First-principles data

1. Ti5Bi4 (I4/m): DFT (r2SCAN) volume 24.0 Å³ per atom
2. Sr3ZnGe2 (Pnma): DFT (r2SCAN) volume 29.9 Å³ per atom
3. RbAu4Ga4 (I4/m): DFT (r2SCAN) volume 21.6 Å³ per atom
4. Ba4SrU3O12 (C2): r2SCAN+U volume 17.4 Å³ per atom
5. cesium oxalate (Cs2C2O4) (P2_1/c): DFT (r2SCAN) volume 19.4 Å³ per atom [expt.: volume = 19.46 Å³/atom (diffraction)]
6. Sr2PdGa3 (Pmm2): DFT (r2SCAN) volume 25.2 Å³ per atom
7. CaFeBN (P4/nmm): DFT (r2SCAN) volume 12.1 Å³ per atom
8. TaFe4Ni (F-43m): DFT (r2SCAN) volume 12.5 Å³ per atom